Crystal & Symmetry & Functional & Result & lab value \\
\hline
alpha-MgH₂ & - & PET-OMAD-S (machine-learned potential) & V/N 10 Å3/atom & volume = 10.27 Å³/atom (diffraction) \\
Sn₃Ge₂Si₃ & P3m1 & AM05 & ΔHf 0.2 eV/atom & - \\